Calculated properties

Crystal  Space group  Theory  Electron-phonon coupling constant λ (r2SCAN)  observed
Nb3Te2  I4/mmm  linear response in r2SCAN  0.52  -
CsCl-type CaPd  Pm-3m  linear response in r2SCAN  0.14  -
LaCuO3  R-3c, #167  linear response in r2SCAN  0.40  -
La2Y2Rh3  I213, #199  linear response in r2SCAN  0.63  -
NaCl-type indium monotelluride  -  linear response in r2SCAN  0.79  electron–phonon coupling constant 0.78 (polycrystal, by McMillan's formula, McMillan equation from Tc and calorimetric Debye temperature)
Sc8Ni2Rh  C2/m  linear response in r2SCAN  0.40  -
Pr3Sn5  Cmcm, #63  linear response in r2SCAN  1.14  -
HfZr2C2  C2/m  linear response in r2SCAN  0.28  -